{"formula": "Pt2Mo-type VNi2", "sg": "Immm", "xc": "PET-OMat-S (machine-learned potential)", "volume [Å³ per atom]": 11.4, "expt.": "volume 11.57 Å³/atom (diffraction)"}